Computed values

compound & space group & case & method & remark & result & measured \\
\hline
PdAg & P-6m2 & lattice parameters set to AuAg values & revPBE & - & DOS at the Fermi level 0.577 states/eV per atom; average Fermi velocity 5.351 10⁵ m/s & - \\
theophrastite (H2NiO2) & - & initial symmetry C2/m & rev-vdW-DF2 & - & cell volume per atom 7.6 Å³/atom & volume = 7.80 Å³/atom (293 K, diffraction) \\
Ga2Pb & P-3m1 & lattice parameters set to Al2Pb values & r²SCAN & - & average nearest-neighbour interatomic distance 2.934 Å; average distance from the Ga site to its 3 nearest neighbors 2.792 Å & - \\
beta-tin Si & - & - & LDA & - & cell volume per atom 14.9 Å³/atom & Si (Fd-3m): volume = 20.02 Å³/atom (298 K, diffraction) \\
zinc-blende SiGe & F-43m & +2% uniaxial strain along [111], other dimensions held & LDA & without LO-TO splitting & highest Γ-point phonon frequency 411 cm⁻¹ & Si0.5Ge0.5 (diamond-type random alloy, Fd-3m): highest zone-centre phonon = 490 cm⁻¹ (film, 300 K, Raman scattering) \\
rocksalt ZnO & - & +0.5% isotropic strain within the (001) plane & r²SCAN+D3(BJ)-ATM & - & E(ε) − E(0) 0.356 meV/atom; ⟨σ_∥⟩ (tension positive) 1.156 GPa & - \\
TiBiFe2O6 & R3 & shear strain of +2.25% between the [11-20] and [0001] directions & GGA-PBE & not the ground state & magnetization M 0.90 Bohr magnetons per atom & - \\
HgZn2O3 & R3 & +1.2% isotropic strain within the (0001) plane & GGA-PBEsol & - & strain along the (0001) plane normal -1.150 % & - \\
GeSiO4 & Cmmm & - & MACE-MPA-0 (machine-learned potential) & without LO-TO splitting & highest Γ-point phonon frequency 859 cm⁻¹ & - \\
Tl2InI3 & Cmmm & under 1.5 GPa pressure & LDA & doubtful: the gap is so narrow that the bands may be inverted & m_e* 0.24 m0 & - \\
CdSnS2 & R3m & - & r²SCAN+rVV10 & - & cell volume per atom 27.1 Å³/atom & - \\
SnSi5C4Ge2 & P3m1 & [1-100] axis strained uniaxially by +1.2% & PET-OMat-S (machine-learned potential) & - & cell volume per atom 14.6 Å³/atom & - \\
SiGe7 & Amm2 & [010] axis strained uniaxially by -1% & GGA-PBE & - & cell volume per atom 23.4 Å³/atom & - \\
Al4Sb3As & P-43m & - & GGA-PBE & - & lowest q = 0 optical phonon frequency ν_opt (minus sign if imaginary) 68.99 cm⁻¹ & - \\
TiSSe & - & sheet & GGA-PBE & - & work function φ 5.45 eV & - \\
AlSb2PTe5 & P-3m1 & P-3m1 order with 0% unlike pairs & LDA & doubtful: it includes the strain energy of another functional's geometry & formation energy from the elements -0.05 eV atom⁻¹ & - \\